First-principles data

Within DFT (PBEsol), La2ZnGaI (space group P-6m2) is found to have a bulk resistivity at room temperature of 126.4 μΩ cm.
Within DFT (r2SCAN), AlKSi (space group P4/nmm) is found to have a bulk resistivity at room temperature of 89.1 μΩ cm.
Within DFT (r2SCAN), ThYP₂ (space group P4/mmm) is found to have a bulk resistivity at room temperature of 14.0 μΩ cm.
Within DFT (r2SCAN), Al₃Ir₄Mg (space group I4/mmm) is found to have a bulk resistivity at room temperature of 1.6 μΩ cm.
Zr₂PI₂ (space group P3̄m1) was studied in DFT (PBEsol), where its bulk resistivity at room temperature equals 35.3 μΩ cm.
In the lab, BiLa (Fm-3m) shows a resistivity of 49.5 μΩ cm (single crystal, 300 K, AC transport in a PPMS). Within DFT (PBEsol), rock-salt BiLa is found to have a bulk resistivity at room temperature of 39.2 μΩ cm.
Sn₄Co₄HfPa₃ (space group P4̄3m) was studied in DFT (r2SCAN), where its bulk resistivity at room temperature equals 106.8 μΩ cm.
Within DFT (PBEsol), IrRhLu₂ (space group Fm3̄m) is found to have a bulk resistivity at room temperature of 4.8 μΩ cm.
Within DFT (r2SCAN), Ni₂LiGe₂ (space group P3̄m1) is found to have a bulk resistivity at room temperature of 10.2 μΩ cm.
Within DFT (PBEsol), PdMgAs (space group F4̄3m) is found to have a bulk resistivity at room temperature of 20.2 μΩ cm.
Within DFT (PBEsol), Y2CuAl3 (space group P3m1) is found to have a bulk resistivity at room temperature of 42.5 μΩ cm.
Within DFT (PBEsol), NiTiHf (space group Ima2) is found to have a bulk resistivity at room temperature of 99.5 μΩ cm.